Computed values

* MoTeSe [#8]: r2SCAN+rVV10 mean distance from Te to its 3 nearest neighbours 2.712 Å
* BeRb<sub>2</sub>Cs<sub>2</sub>As<sub>2</sub> [#166]: HSE06 hybrid DFT electron effective mass 0.28 m_e
* Cs3NaW2O8 [P-3m1]: LC-ωPBE shear modulus (Hill average) 9.71 GPa, Young's modulus (Hill average) 25.55 GPa, elastic constant C11 39.09 GPa, elastic constant C12 20.64 GPa, elastic constant C13 6.21 GPa, elastic constant C33 63.99 GPa
* SnRb<sub>2</sub>BrI<sub>3</sub> [#71], at the lattice parameters of Cs<sub>2</sub>SnBrI<sub>3</sub>: DD-r2SCANH+SOC calculated band gap 1.57 eV
* BeRbP [#187]: PET-OMAD-S (machine-learned potential) formation energy -0.38 eV/atom
* PbZn3S4 [P-43m]: MGGAC hole mass (harmonic mean over directions) 0.939 m_e
* MoCo [P4/mmm]: HSE06 hybrid DFT volume 12.4 Å³/atom
* Pt<sub>2</sub>W<sub>3</sub>Mo<sub>3</sub> [#5]: HSE06 hybrid DFT density of states within about 0.4 eV of the Fermi level 0.598 states/eV per atom, shear modulus (Hill average) 106.2 GPa, Young's modulus (Hill average) 284.7 GPa, highest zone-centre vibration of the computed cell 244.5 cm⁻¹, energy of mixing from Mo3Pt and W3Pt in the P2/m structure -3.925 meV/atom, Poisson's ratio (Hill average) 0.341
* In2Ga3As4P [I-4m2]: DFT (PBEsol) elastic constant C33 99.44 GPa, elastic constant C44 46.39 GPa, Poisson's ratio (Hill average) 0.265, Vickers hardness (empirical estimate) 5.466 GPa, longitudinal speed of sound in a polycrystal 4.634 km/s, transverse speed of sound in a polycrystal 2.622 km/s
* PtNi2Si [I4/mcm]: DFT (PBEsol) resistivity from phonons at 300 K (in the basal plane) 15.89 μΩ cm, resistivity from phonons at 300 K (along c) 29.86 μΩ cm, electron-phonon coupling constant λ 0.084, electrons' mean free path at 300 K 16.53 nm
* wurtz-stannite CdAg<sub>2</sub>SiS<sub>4</sub>, under biaxial strain of -1.2% in the (010) plane: r2SCAN meta-GGA energy relative to the unstrained cell 1.375 meV/atom, mean in-plane stress, positive in tension -0.812 GPa
* Sr<sub>2</sub>P<sub>2</sub>O<sub>2</sub>S<sub>3</sub> [#12]: DFT (PBEsol) (remark: doubtful) electron effective mass 0.36 m_e
* rock-salt scandium phosphide [#225]: DFT-LDA (remark: without LO-TO splitting) highest zone-center phonon 332 cm-1
* HfNbMo2C4 [Cmmm]: TM density of states within about 0.2 eV of the Fermi level 0.401 states/eV per atom
* HgNa<sub>2</sub>Br<sub>3</sub>Cl [#38]: DFT (PBEsol) mean electronic relative permittivity 3.433, long-wavelength refractive index (mean over directions) 1.853
* SnHg<sub>3</sub>SeTe<sub>3</sub> [#123]: HSEsol calculated band gap 0.00 eV
* AlGa<sub>3</sub>PAs<sub>3</sub> [#156], +2% biaxial strain parallel to (0001), zero out-of-plane strain: PBE0 calculated smallest direct gap 2.047 eV
* potassium tetrachloropalladate [#123]: r2SCAN meta-GGA elastic constant C33 26.39 GPa, elastic constant C44 8.23 GPa, Poisson's ratio (Hill average) 0.252, longitudinal speed of sound in a polycrystal 3.225 km/s, transverse speed of sound in a polycrystal 1.857 km/s, elastic Debye temperature 199.7 K
* Ba2V2O7 [C2/m]: r2SCAN meta-GGA mean distance from Ba to its 6 nearest neighbours 2.676 Å
* Cd2SSe [P-4m2]: DFT (PBEsol) calculated band gap 0.65 eV
* Ga<sub>2</sub>STe<sub>2</sub> [#9]: DFT (PBEsol) (remark: doubtful) mean electronic relative permittivity 9.066, long-wavelength refractive index (mean over directions) 3.011
* PbGa<sub>2</sub>ZnN<sub>4</sub> [#25]: PET-OMat-S (machine-learned potential) (remark: without LO-TO splitting) highest zone-center phonon 616 cm-1
* Al<sub>2</sub>InNAs<sub>2</sub> [#44], under biaxial strain of -0.75% in the (100) plane: PET-OMat-S (machine-learned potential) volume 20.0 Å³/atom
* zinc-blende GaAs [F-43m]: DFT (PBEsol) (remark: without LO-TO splitting) highest zone-center phonon 263 cm-1 [expt.: highest zone-centre phonon 267.5 cm⁻¹ (zone-centre TO phonon)]